Computed values

(100)-oriented Cd5S2Se3 surface in #5, 14.2 Å thick film by HSE06 -> calculated minimum direct band gap 1.684 eV
MgYRh in P-62m, (10-10) surface, 6.3 Å film by optB88-vdW (remark: doubtful: it includes the strain energy of another functional's geometry) -> γ_surf 1.30 J/m2
Ba5Ta4O15 in P-3m1 by PBEsol -> average volume per atom 14.1 A^3/atom; vs experiment: volume = 14.23 Å³/atom (diffraction)
anti-rutile dititanium nitride, Ti-site Cd (Cd_Ti), site fraction 1/16 by rev-vdW-DF2 (remark: doubtful: it includes the strain energy of another functional's geometry) -> substitutional energy 3.99 eV
CoTi3Zr3S2 in #189 by r2SCAN -> C33 244.7 GPa, C44 103.3 GPa, VRH Poisson's ratio 0.262, longitudinal wave velocity of the polycrystalline aggregate 6.504 km/s, speed of sound (shear waves, polycrystal) 3.692 km/s, Debye temperature from elastic wave velocities 483.0 K
Zr5In3, (110) film, about 8 Å thick ({101} on the underlying tetragonal axes), with Al for the outermost In by r2SCAN -> work function 4.05 eV
In7Sn3 in P63mc, Ga substituting for In (6-fold site), 1 in 28 by r2SCAN -> substitutional energy 0.02 eV
(101)-oriented Ti2Ge surface in #140, 7.8 Å thick film by PBEsol -> γ_surf 2.06 J/m2
AlGa2In3Sb6 in #3, neutral Al-on-Ga antisite (Al_Ga), 24-atom supercell by r2SCAN -> average outward displacement of the defect's nearest neighbors 0.008 Å, largest host-atom relaxation distance 0.009 Å
BiLa4Te7 in #115, neutral vacancy on the Te sublattice (V_Te) (site 4 of 5), 24-atom supercell by HISS -> density of electronic states g(E) within roughly 0.4 eV on either side of the Fermi level 0.229 states/eV per atom
(010)-oriented Al4GaP4As surface in #8, 7.8 Å thick film by WC+SOC -> ionization potential (IP) 5.61 eV
GaRh5Sc2B2 in #127, neutral B-on-Ga antisite (B_Ga), 40-atom supercell, referenced to the pure elements by PBEsol -> defect formation energy 2.17 eV
Mn3Na2Cl8 in #166, Cl-site I (I_Cl) (3-fold site), site fraction 1/16 by LDA -> total spin moment ms of the cell 30 μB, highest spin moment of any atom 4.309 μB
M'-yttrium orthotantalate in #13, Ta-site Cu (Cu_Ta), site fraction 1/4 by r2SCAN -> substitutional energy 12.77 eV
Bi2Sb2Se3Te3 in #10 by PET-MAD-S 1.6 (machine-learned potential) (remark: doubtful: it includes the strain energy of another functional's geometry) -> E_form -0.26 eV atom⁻¹
(101)-oriented IrTaCa surface in #129, 3.7 Å thick film by PBEsol -> work function 3.72 eV
CuMg2As2O8 in #2, neutral vacancy on the O sublattice (V_O) (site 4 of 4), 26-atom supercell by r2SCAN -> largest host-atom relaxation distance 0.323 Å
AlGaIn2As4 in #115, neutral vacancy on the In sublattice (V_In), 32-atom supercell by r2SCAN -> calculated max. energy gap near EF 0.685 eV, calculated energy gap between occupied and unoccupied states 0.000 eV
Ni2ScP2 in #139 by r2SCAN+rVV10 -> E_form -1.04 eV atom⁻¹
MoWSnS6, neutral Sn-on-S antisite (Sn_S) (next to 2 Mo and 1 W) in a sheet, 27-atom supercell by LAK -> calculated energy gap between occupied and unoccupied states 0.000 eV
Ti2SiN in #194, Si-site Sn (Sn_Si), site fraction 1/8 by vdW-DF2 -> density of electronic states g(E) within roughly 0.4 eV on either side of the Fermi level 0.500 states/eV per atom
Bi8Ag3Ca4 in #115 by PBEsol -> density of electronic states g(E) within roughly 0.4 eV on either side of the Fermi level 0.570 states/eV per atom
Mo7V in #166, vanadium-site Nb (Nb_V), site fraction 1/4 by HSE06 (remark: doubtful: it includes the strain energy of another functional's geometry) -> substitutional energy 0.13 eV
TiMoMn4 in F-43m, Sc substituting for Ti, 1 in 4 by LDA -> density of electronic states g(E) within roughly 0.4 eV on either side of the Fermi level 1.467 states/eV per atom
V2ZnO4 in #160, neutral vacancy on the O sublattice (v_O) (site 2 of 4), 28-atom supercell, referenced to the pure elements by HSE06 (remark: doubtful: it includes the strain energy of another functional's geometry) -> defect formation energy 5.71 eV
GaAl3As2Sb2 in P3m1 by PBEsol -> average volume per atom 25.9 A^3/atom
Ga3Mg in #221, neutral vacancy on the Ga sublattice (V_Ga), in the gallium-rich limit, using a cell of 32 atoms by r2SCAN-L (remark: doubtful: it includes the strain energy of another functional's geometry) -> defect formation energy 0.04 eV
Al2AsSb in Pm, Si substituting for Al (site 1 of 6), 1 in 12 by PBEsol -> substitutional energy 1.32 eV
HfNbAu in P4/nmm, (100) surface, 6.8 Å film by MS0 (remark: doubtful: it includes the strain energy of another functional's geometry) -> γ_surf 2.26 J/m2
W in Pm-3n by MS-B86bl (remark: doubtful: the average over energy may be far from the value at the Fermi level itself, and can even change the other way) -> density of electronic states g(E) within roughly 0.4 eV on either side of the Fermi level 0.412 states/eV per atom
LaScO3 in P21/m, neutral La-on-Sc antisite, 30-atom cell, from the pure elements by PBEsol -> defect formation energy 1.28 eV
ZnCu2GeTe4 in #82, Zn-site Sc (Sc_Zn), site fraction 1/4 by r2SCAN+rVV10 (remark: doubtful: it includes the strain energy of another functional's geometry) -> substitutional energy -0.94 eV